First-principles data

Li₂GeTe₃ [Imm2] was studied in GGA-PBEsol (remark: without LO-TO splitting), where its ω_max(Γ) equals 342 1/cm.
Within r²SCAN+SOC, ordered AlAs₀.₇₅Sb₀.₂₅ [P4̄m2] (remark: doubtful) is found to have an electron band mass of 0.25 m₀.
CaAgGa₂Ge [I4mm] was studied in MACE-MPA-0 (machine-learned potential), where its K0 equals 53 GPa.
Ti₂Pt₂NiCuAl₂ [P4̄m2] (-2% [001] uniaxial strain) was studied in r²SCAN, where its volume per atom equals 14 A^3/atom.
Within r²SCAN, CsRbGeBr₄ [I4mm] is found to have a calculated direct gap Eg,dir of 1.379 eV.
Within BEEF-vdW, InSbSeTe₂ [C2/m] (+1% [010] uniaxial strain) is found to have a calculated direct gap Eg,dir of 0.219 eV.
In3Ga2P2Sb3 [C2] (-1.6% biaxial strain in the (010) plane) was studied in MACE-MPA-0 (machine-learned potential), where its volume per atom equals 29 A^3/atom.
Cs₂P₂SO₅ [Imm2] (under biaxial strain of +2% in the (001) plane, other dimensions fixed) was studied in r²SCAN, where its average nearest-neighbor distance equals 1.949 Å, its shortest S–X distance (X in the first shell) equals 2.141 Å and its maximum distance from S to its first-shell neighbors equals 2.141 Å.
MgNiAgIn [F4̄3m] was studied in MS-B86bl, where its volume per atom equals 17 A^3/atom.
When LiGaS2 (Pna21) is measured, the volume is 20.01 Å³/atom (diffraction). LiGaS2 [P-4m2] was studied in GGA-PBEsol, where its volume per atom equals 19 A^3/atom.
Within PET-OMat-S (machine-learned potential), V₃TiRh₂ [P4mm] is found to have an arithmetic mean of the Voigt and Reuss shear moduli of 56.07 GPa, an isotropic Young's modulus in the Voigt–Reuss–Hill (VRH) scheme of 152.9 GPa, a C11 of 240.1 GPa, a C12 of 188.4 GPa, a C13 of 138.3 GPa and a C33 of 272.8 GPa.
Within r²SCAN+D3(BJ), AgHS [Aem2] is found to have a cell parameter a of 4.815 Å, a length of lattice vector c of 6.075 Å, a volumetric mass density of 4.309 g/cm3 and an average nearest-neighbor distance of 1.695 Å.
Within r²SCAN, PdPt₃Ag₂Ga₂ [I4mm] is found to have a volumetric mass density of 14.16 g/cm3, an average nearest-neighbor distance of 2.663 Å, a cell parameter a of 4.106 Å, a length of lattice vector c of 14.56 Å, a Pt–neighbour distance averaged over the 13 closest atoms of 2.831 Å and a Pd–neighbour distance averaged over the 13 closest atoms of 2.827 Å.
In the lab, unstrained MgCeSn (Pnma) shows an ordered moment of 1.45 μB (for Ce, 2 K, neutron powder diffraction). Within LDA+SOC, MgCeSn [I4/mmm] (+3% biaxial strain in the (100) plane) is found to have an average DOS within approximately ±0.2 eV of the Fermi level of 3.458 states/eV per atom, a maximum local spin moment of 0.714 μ_B and a largest single-atom μ_orb (magnitude) of 0.868 μ_B.
Within r²SCAN, TaNbMoP3 [Cm] is found to have a ΔEf of -0.9 eV per atom.
yttrium digermanate [P2₁/m] was studied in r²SCAN+D3(BJ)-ATM, where its static dielectric constant κ equals 10.
Within r²SCAN, Mn₂Co₃Al [Cmmm] (under biaxial strain of +2.25% in the (100) plane, other dimensions fixed) (remark: without LO-TO splitting) is found to have an ω_max(Γ) of 358 1/cm.
Rb₂TeCl₂Br₄ [I4/m] was studied in rMGGAC, where its calculated direct gap Eg,dir equals 2.820 eV.
Within optPBE-vdW, Cs2SrPb2Se4 [C2/m] (-1% biaxial strain in the (001) plane) is found to have an energy relative to the unstrained structure of 1.000 meV atom⁻¹ and a direction-averaged in-plane stress σip (positive for tension) of -0.407 GPa.
ordered Mg₀.₅Cd₁.₅PbO₄ [R3̄m] was studied in PET-OMat-S+D3(BJ) (machine-learned potential) (remark: without LO-TO splitting), where its ω_max(Γ) equals 559 1/cm.
Within BEEF-vdW, Y₃ScO [Pm3̄m] is found to have a K0 of 67 GPa.
Na₂ZnO₂ [R3̄m] was studied in HSE, where its calculated direct gap Eg,dir equals 0.783 eV.
Within GGA-PBEsol, LiCuGa2Se2S2 [C2] (remark: doubtful) is found to have a static dielectric constant κ of 10.
Within r²SCAN, rock salt tantalum(IV) carbide ([001]–[110] shear strain: +0.75%) is found to have an average nearest-neighbor distance of 2.231 Å, a shortest C–X distance (X in the first shell) of 2.231 Å and a maximum distance from C to its first-shell neighbors of 2.231 Å.